First-principles data

We ran PET-OMat-S (machine-learned potential) on ordered In₀.₅Ga₀.₅P₀.₅Sb₀.₅ in Pmm2, no. 25 and found that its average volume per atom is 28.2 A^3/atom. When LaRhZnGe2 in I-4m2 is calculated with r2SCAN meta-GGA, the average volume per atom is 18.9 A^3/atom. When Sr₂ZnO₃ in Pnma, no. 62 is calculated with r2SCAN+D3(BJ)-ATM, the average volume per atom is 14.4 A^3/atom. We ran DFT-LDA on YCd2 in P6/mmm and found that its average volume per atom is 22.6 A^3/atom. Experiment gives YCd2 (P-3m1) a volume of 24.09 Å³/atom (diffraction).